Calculated properties

CsCdBr₃ (P6₃/mmc, #194), +1% uniaxial deformation along [11-20] / GGA-PBE / lowest ω_opt(Γ) (< 0 if imaginary) 13.77 1/cm / relative permittivity εr (electronic contribution, averaged over directions) 3.252 / long-wavelength refractive index n∞ averaged over polarisation directions 1.803; vs measured: unstrained CsCdBr3 (P63/mmc): refractive index = 1.76 (at 1000 nm, quoted in a review table)
bct Sn (I4/mmm, #139) / GGA-PBEsol / Debye temperature from elastic constants 114.4 K; vs measured: Sn (white, I41/amd): Debye temperature = 195 K
GeSi3O8 (P-4) / GGA-PBEsol / cell parameter a 4.970 angstrom / unit cell dimension c 7.433 angstrom / D_calc 2.576 g cm⁻³ / avg. NN distance rNN 1.635 angstrom / minimum first-shell distance around O 1.626 angstrom / maximum distance from O to its first-shell neighbors 1.736 angstrom
ScIn2AlO6 (P-6m2) / MACE-MPA-0 (machine-learned potential) (remark: without LO-TO splitting) / top zone-centre optical mode 709 1/cm
Y3Sc4N7 (Cm), -2% biaxial strain in the (001) plane / r2SCAN meta-GGA / strain energy 14.90 meV atom⁻¹ / average of the two in-plane principal stresses (tension taken as positive) -9.235 GPa
SnW₂MoS₈ (P3m1, #156) / GFN1-xTB (tight binding) (remark: doubtful: it relaxed to a cell whose proportions differ from the given one's by over 8%) / lowest ω_opt(Γ) (< 0 if imaginary) 12.99 1/cm
Ag₃Cu₃Sn₂ (Pmm2, #25) / r2SCAN meta-GGA / electronic density of states near the Fermi level (within about 0.2 eV) 0.260 states/eV per atom
CdHgSSe (Pmm2, #25) / r2SCANh / calculated band gap 0.85 eV
VO₂ (Pnma, #62), strained +5.4% in shear between [100] and [001] / GGA-PBEsol / net spin moment 0.33 Bohr magnetons per atom
LaYS3 (P3m1), +3.6% uniaxial strain along [0001], other dimensions held / GGA-PBE / lowest ω_opt(Γ) (< 0 if imaginary) 71.95 1/cm / relative permittivity εr (electronic contribution, averaged over directions) 6.750
hexagonal Na₃Sb (P6₃/mmc, #194), (0001) plane strained biaxially by +1.5%, remaining dimensions unchanged / PBE+D3(BJ) / calculated Eg (direct) 0.511 eV; vs measured: Na3Sb (hexagonal, Na3As type, P63/mmc): band gap = 1.1 eV (n-type)
RuCo₃Si₈ (C2/m, #12), at 6 gigapascals / GFN1-xTB (tight binding) / volume 13.9 Å³ per atom